Calculated properties

Compound, Space group, Case, Functional, Remark, Result, observed
TaNb5As3P3, Cm, "Si substituting for As (next to 4 Nb and 2 Ta), 11.1% Si", DFT-PBEsol, -, lattice constant a 11.89 Å; lattice constant b 3.384 Å; lattice constant c 10.12 Å; mean distance from the doped site to its 6 nearest neighbours 2.590 Å; change in volume per atom -0.239 %, -
ordered K0.5Na0.5LiSe, "P4mm, no. 99", "P-for-Se substitution (site 1 of 2), 25% P-doped, under +1% (001) epitaxial strain", DFT-PBEsol, -, net spin moment of the cell 1 μB; largest spin moment on one atom 0.718 μB, -
wurtzite zinc(II) oxide, "P63mc, no. 186", "(10-10) slab, 8.4 Å thick film", PBE+D3(BJ)+U, -, electron affinity 4.62 eV, electron affinity = 4.6 eV ((10-10) face)
GeHf2O6, "C222, no. 21", -, HSE06@PBE, -, theoretical band gap 6.10 eV, -
rock-salt PbSe, Fm-3m, "I substituting for Se, 6.25% I", rev-vdW-DF2, -, theoretical widest gap near the Fermi level 0.312 eV; theoretical gap between filled and empty levels 0.000 eV, undoped PbSe (Fm-3m): band gap = 0.27 eV (approximate)
HfZr2N3, "I4/mmm, no. 139", -, PET-MAD-S 1.6 (machine-learned potential), -, volume 12.0 Å³ per atom, -
WMoS2Se2, Pm, -, DFT-PBEsol, -, theoretical widest gap near the Fermi level 0.758 eV; theoretical gap between filled and empty levels 0.758 eV, "WMoS2Se2 (alloy, P63/mmc): optical gap = 1.74 eV (nanostructure, UV-Vis absorbance)"
Cu3Al2, "C2/m, no. 12", "(001) slab, 5.2 Å thick film", DFT (LDA), doubtful: it includes the strain energy of another functional's geometry, surface energy 1.72 J/m², -